Calculated properties

A15 Nb3Sn in Pm-3n by r2SCAN0 → V/N 18.4 Å³/atom [experiment: volume = 18.49 Å³/atom (diffraction)]
Magnéli phase tetravanadium heptoxide by r2SCAN0 → site-resolved spin magnetic moment of V 1.50 μ_B
gahnite (zinc aluminate) by PBE+D3 → unit cell dimension a 8.118 Å [experiment: a = 8.1 Å (H1_1 (spinel type), diffraction)]
rutile-type iron difluoride by r2SCAN+D3 (remark: D3 may have made this false) → site-resolved spin magnetic moment of Fe 3.39 μ_B [experiment: ordered moment = 4 μB (for Fe, 23 K)]
alpha-tricadmium diarsenide in No. 142 by optB86b-vdW → unit cell dimension a 12.714 Å, lattice parameter c 25.651 Å [experiment: a = 12.67, c = 25.48 Å (α, body-centered tetragonal, single crystal, X-ray Weissenberg photographs)]
orthorhombic strontium hafnium oxide in No. 62 by optB88-vdW → enthalpy of formation -3.67 eV/atom [experiment: formation enthalpy = -426.26 kcal/mol (298 K)]
delafossite CuLaO$_2$ in No. 166 by MS2 → V/N 17.9 Å³/atom [experiment: volume = 18.10 Å³/atom (diffraction)]
BaO$_{11}$V$_6$ in No. 194 by r2SCAN+U → total magnetic moment per atom 0.56 μB/atom